[revPBE] malayaite (CaSnSiO5): ε_∞ = 3.45
[PBE0] α-quartz-type gallium arsenate (P3121, #152): V/N = 14 A^3/atom; vs experiment: volume 13.61 Å³/atom (173 K, diffraction)